Calculated properties

[PET-OMAD-S (machine-learned potential)] trigonal Cs3BrCl2 in No. 164: vt (polycrystal) = 1.480 km s⁻¹, Debye temperature (elastic) = 149.6 K
[PBEsol+SOC] cubic Mg3InC in No. 221: formation enthalpy = 0.12 eV/atom
[DFT-PBEsol] hexagonal magnesium monosulfide in No. 186: Voigt–Reuss–Hill shear modulus = 18.13 GPa, polycrystalline Young's modulus (Hill) = 49.29 GPa, elastic stiffness coefficient c11 = 84.81 GPa, elastic stiffness coefficient c12 = 50.35 GPa, elastic stiffness coefficient c13 = 41.60 GPa
[MEAM (force field)] omega-phase titanium, under biaxial strain of -0.5% in the (0001) plane (remark: without LO-TO splitting): highest Γ-point phonon frequency = 258 cm^-1
[DFT-PBEsol] trigonal TiSi2C3 in No. 156: bulk modulus K = 200 GPa
[DFT-PBE] B3 beryllium selenide, under uniaxial strain of -2.4% in the [110] direction: mean atomic volume = 17.1 Å³ per atom
[DFT-PBE] B1 yttrium monoarsenide, -4.5% (001) biaxial strain, out-of-plane dimension fixed: mean density of states in a window of roughly ±0.2 eV centred on EF = 0.116 states/eV per atom, E_strain = 75.15 meV/atom, avg. in-plane stress (+ = tension) = -12.22 GPa
[DFT-PBEsol] cubic NbW7 in No. 229 (remark: doubtful): electron-phonon mass enhancement parameter λ = 0.225
[DFT-PBEsol] tetragonal Ti2RuAl5 in No. 123 (remark: without LO-TO splitting): highest Γ-point phonon frequency = 352 cm^-1
[DFT-PBEsol] trigonal GaBP2 in No. 156, under biaxial strain of +1.2% in the (0001) plane: electron band mass = 0.32 m_e
[DFT-PBEsol] cubic TiSi3Ru4 in No. 229: calculated electronic band gap = 0.29 eV
[rev-vdW-DF2] cubic LaPb3Te4 in No. 221 (remark: doubtful): mean density of states in a window of roughly ±0.4 eV centred on EF = 0.479 states/eV per atom, mixing energy relative to LaTe and PbTe in the Fm-3m structure = 36.91 meV/atom
[DFT-PBEsol] KTaSe3 in Pm-3m (remark: without LO-TO splitting): highest Γ-point phonon frequency = 223 cm^-1
[DFT-PBEsol] AlB2-type yttrium diboride: mean density of states in a window of roughly ±0.2 eV centred on EF = 0.332 states/eV per atom, average vF = 5.980 10⁵ m/s, Voigt–Reuss–Hill shear modulus = 159.3 GPa, polycrystalline Young's modulus (Hill) = 365.7 GPa, elastic stiffness coefficient c11 = 378.9 GPa, elastic stiffness coefficient c12 = 48.82 GPa
[revPBE+D3(BJ)] hcp elemental lithium in No. 194, under uniaxial strain of -3% in the [0001] direction (remark: doubtful: the k-mesh, or the interpolation on it, may be too coarse): E_strain = 2.434 meV/atom, tension-positive uniaxial stress = -0.587 GPa
[DFT-PBE] γ-TiCu in No. 129, at 1.5 gigapascals: mean density of states in a window of roughly ±0.2 eV centred on EF = 0.591 states/eV per atom, average vF = 3.845 10⁵ m/s
[HSE06@PBE] orthorhombic MgZnSSe in No. 25, under biaxial strain of +0.8% in the (010) plane: calculated minimum vertical band gap = 3.086 eV
[GLLB-SC] B3 zinc monoxide: calculated electronic band gap = 2.18 eV; vs measured: band gap 3.27 eV (zinc blende)
[GW (G0W0@PBE)] wurtzite AlN in P63mc, +1.5% uniaxial strain along [11-20]: calculated minimum vertical band gap = 5.654 eV; vs measured: unstrained AlN (wurtzite, P63mc): band gap 6.0 eV (300 K)
[DFT-PBEsol] trigonal magnesium germanium nitride in No. 156: lattice parameter a = 3.209 Å, cell length c = 5.369 Å, density = 4.333 g/cm^3, average nearest-neighbour interatomic distance = 1.875 Å, shortest Mg nearest-neighbour distance = 1.987 Å, longest Mg bond length in the first coordination shell = 2.148 Å; vs measured: MgGeN2 (Pna21): density 4.41 g/cm³ (X-ray density, X-ray powder diffraction)
[PET-OMAD-S+D3(BJ) (machine-learned potential)] cubic Li8SeO3 in No. 221: bulk modulus K = 66 GPa
[PET-OMAD-S (machine-learned potential)] cubic ordered RbBr0.75Cl0.25 in No. 221: bulk modulus K = 15 GPa
[DFT (r2SCAN)] beta-elemental tin, at 6 gigapascals: mean atomic volume = 25.2 Å³ per atom; vs measured: Sn (I41/amd) at ambient pressure: volume 27.06 Å³/atom (298 K, diffraction)
[DFT (r2SCAN)] B11 TiAu in P4/nmm: mean atomic volume = 16.8 Å³ per atom; vs measured: TiAu (Pm-3m): volume 17.23 Å³/atom (diffraction)
[DFT-PBEsol] hcp Zn in P63/mmc: product of resistivity and electron mean free path in the ab plane = 11.41 10⁻¹⁶ Ω m², ρ × λ parallel to the c axis = 7.029 10⁻¹⁶ Ω m²
[hybrid DFT (HSE06)] BeTe in F-43m, +1% uniaxial strain along [111]: calculated electronic band gap = 2.60 eV; vs measured: unstrained BeTe (F-43m): band gap 2.8 eV (indirect)
[DFT-PBE] hexagonal LiO in P63/mmc: calculated minimum vertical band gap = 2.053 eV; vs measured: optical gap 3.0 eV (powder, 295 K, UV/Vis diffuse reflectance)
[DFT-PBEsol] 211 MAX phase Ti2AlC: density = 4.107 g/cm^3, average nearest-neighbour interatomic distance = 2.285 Å, lattice parameter a = 3.037 Å, cell length c = 13.64 Å, mean Al-site bond distance (CN = 12) = 2.954 Å; vs measured: density 4.1 g/cm³ (211 MAX phase), a = 3.04 Å (Cr2AlC type)
[DFT (r2SCAN)] hexagonal lutecium in No. 194, under uniaxial strain of +2% in the [0001] direction: mean atomic volume = 29.4 Å³ per atom; vs measured: unstrained Lu (P63/mmc): volume 29.69 Å³/atom (diffraction)
[WC] tetragonal ordered Ta0.5Nb0.5 in No. 129: mean density of states in a window of roughly ±0.2 eV centred on EF = 1.338 states/eV per atom, average vF = 5.214 10⁵ m/s
[PET-OMAD-S (machine-learned potential)] cubic ordered Cs0.75K0.25F in No. 221: bulk modulus K = 24 GPa
[SCAN] cubic CsHgBr3 in No. 221 (remark: doubtful): mean density of states in a window of roughly ±0.2 eV centred on EF = 0.124 states/eV per atom